At the PBE0@PBE level, Mg2CdZn3O6 (Cm) shows a calculated minimum direct energy gap of 3.584 eV.
According to GGA-PBEsol, chalcopyrite copper gallium selenide ((001)-plane biaxial strain: -1.6%) has a calculated minimum direct energy gap of 0.214 eV. In the lab, unstrained CuGaSe2 (I-42d) shows a band gap of 1.7 eV (experimental value quoted from Samanta).
At the GGA-PBEsol level, a two-dimensional structure of Ga$_{2}$SbAsSe$_{3}$Te$_{3}$ (remark: doubtful: the gap is so narrow that the bands may be crossed or inverted) shows a calculated minimum direct energy gap of 0.608 eV.
At the GGA-PBEsol level, cubic SrTiO3 (Pm-3m) (+2.4% uniaxial strain along [110], other dimensions held) shows a direction-averaged hole mass m$_{h}$ (harmonic mean) of 1.201 m_0, an elastic strain energy of 6.516 meV atom⁻¹ and a uniaxial stress (tension positive) of 7.591 GPa.
At the WC level, BiRuLa$_{2}$O$_{6}$ (R3) (at a pressure of 10 GPa) shows a magnetic moment of 0.1 μB/atom.
At the LDA level, SrCa$_{2}$F$_{6}$ (I4/mmm) (+2% biaxial strain parallel to (001), zero out-of-plane strain) shows an average electron effective mass of 0.55 m_0.
At the GGA-PBE level, ordered Sc$_{0.25}$In$_{0.75}$N (Pm$\bar{3}$m) (-2.4% strain applied along the [111] axis) (remark: without LO-TO splitting) shows a highest Γ-point phonon frequency of 485 cm^-1.
According to GGA-PBEsol, Pd$_{4}$B$_{3}$ (C2/c) has a ΔH$_{f}$ of -0.1 eV/atom.
According to PET-OMat-S (machine-learned potential), ScAlPAs (Pmn21) has a volume per atom of 23 Å³/atom.
According to GGA-PBEsol, SeTiO$_{4}$ (Cmmm) has a calculated minimum direct energy gap of 1.150 eV.
At the LDA level, Ni$_{4}$Al$_{2}$BiSb (Pm) (+0.5% strain applied along the [001] axis) shows an average DOS within approximately ±0.2 eV of the Fermi level of 0.406 states/eV per atom, an elastic strain energy of 0.138 meV atom⁻¹ and a uniaxial stress (tension positive) of 0.553 GPa.
At the GGA-PBEsol level, BaLaCo$_{2}$O$_{6}$ (P4/mmm) ((001)-plane biaxial strain: -1%) shows an average DOS within approximately ±0.2 eV of the Fermi level of 0.844 states/eV per atom, a DOS spin polarization near E$_{F}$ of -79.05 %, an elastic strain energy of 1.993 meV atom⁻¹ and an average in-plane stress (σ$_{xx}$ + σ$_{yy}$)/2 (tensile > 0) of -2.107 GPa.
According to GGA-PBEsol, beta-Ge3N4 (P63/m) (-1.5% biaxial strain in the (0001) plane) has a static relative permittivity of 10. As measured, Ge3N4 (amorphous) has a static permittivity of 8 (CVD film).
At the GFN1-xTB (tight binding) level, ordered In$_{0.75}$Ga$_{0.25}$N (P3m1) ((0001)-plane biaxial strain: -2%) shows a volume per atom of 16 Å³/atom.
According to GGA-PBE, a two-dimensional structure of BiSbSe$_{3}$ (+2.25% equibiaxial in-plane strain) has a direction-averaged hole mass m$_{h}$ (harmonic mean) of 0.844 m_0.
At the r²SCAN level, CoPdNi$_{2}$Si$_{2}$Ge$_{2}$ (Pm) shows an average DOS within approximately ±0.2 eV of the Fermi level of 0.281 states/eV per atom.